First-principles data

Formula; Symmetry; Theory; Remark; Enthalpy of formation [eV/atom]; measured
CuAlTe2; P3m1, trigonal; rSCAN; doubtful: it includes the strain energy of another functional's geometry; -0.34; -
SnBiF; P-6m2, hexagonal; WC; -; -0.82; -
MoSTe; P63mc; PBE+D3(BJ); -; -0.60; -
In6N5P; Cm, monoclinic; MACE-MPA-0 (machine-learned potential); -; 0.06; -
VTiSi4; F222, orthorhombic; optB88-vdW; doubtful: it includes the strain energy of another functional's geometry; -0.37; -
ordered GeSe0.375Te0.625; Cm, monoclinic; LDA; doubtful: it includes the strain energy of another functional's geometry; -0.15; -
ordered AlP0.5As0.5; R3m, rhombohedral; PBEsol; -; -0.50; -
Sn2ZrPbO6; Fm-3m; PBEsol; -; -1.58; -
Au3Ag2Sn; C2/m, monoclinic; PBEsol; -; -0.06; -
InAgTi2O6; I-42m, tetragonal; r²SCAN; -; -2.37; -
WS2; P42/mnm, tetragonal; PBEsol; -; -0.47; WS2 (P63/mmc): formation enthalpy -259.4 kJ/mol (thermochemical tables)
ordered Cd0.2Zn0.8S; R3m, rhombohedral; MACE-MPA-0 (machine-learned potential); -; -0.76; -